Calculated properties

* rhombohedral Cl<sub>3</sub>Li<sub>2</sub> [R-3c]: WC density of states within about 0.2 eV of the Fermi level 1.113 states/eV per atom
* tetragonal F<sub>2</sub>Fe [P4<sub>2</sub>/mnm], +2% uniaxial strain along [110]: LDA (remark: not the ground state) density of states within about 0.2 eV of the Fermi level 0.554 states/eV per atom, spin polarisation near the Fermi level -100 %, largest spin moment on one atom 3.397 μB [measured: unstrained F2Fe (rutile, P42/mnm): ordered moment = 4.05 μB (powder, for Fe, neutron diffraction)]
* cubic RuSi<sub>2</sub> [Fm-3m], on the lattice of NiSi2: r2SCAN density of states within about 0.2 eV of the Fermi level 0.580 states/eV per atom, mean Fermi velocity 6.660 10⁵ m/s
* WMo [Cmmm], on the lattice of TaMo: r2SCAN density of states within about 0.2 eV of the Fermi level 0.475 states/eV per atom, mean Fermi velocity 7.899 10⁵ m/s
* tetragonal CrFeZn<sub>2</sub> [P4/mmm]: PBEsol (remark: not the ground state) density of states within about 0.2 eV of the Fermi level 0.788 states/eV per atom, mean Fermi velocity 2.316 10⁵ m/s, spin polarisation near the Fermi level -31.50 %, largest spin moment on one atom 2.802 μB
* trigonal CuPt [P3m1], +2.25% biaxial strain in the (0001) plane, other dimensions held: r2SCAN density of states within about 0.2 eV of the Fermi level 0.554 states/eV per atom, energy relative to the unstrained cell 20.29 meV/atom, mean in-plane stress, positive in tension 10.15 GPa
* hexagonal CuNi [P-6m2]: PBEsol (remark: doubtful) density of states within about 0.2 eV of the Fermi level 0.820 states/eV per atom, spin polarisation near the Fermi level -15.97 %, largest spin moment on one atom 0.125 μB
* Pd [Fm-3m]: optB88-vdW density of states within about 0.2 eV of the Fermi level 2.215 states/eV per atom, mean Fermi velocity 2.724 10⁵ m/s, shear modulus (Hill average) 40.27 GPa, Young's modulus (Hill average) 111.9 GPa, elastic constant C11 193.4 GPa, elastic constant C12 155.9 GPa [measured: shear modulus = 46 GPa, Young's modulus = 121 GPa, C11 = 227 GPa (single crystal), C12 = 176.04 GPa (single crystal, 300 K)]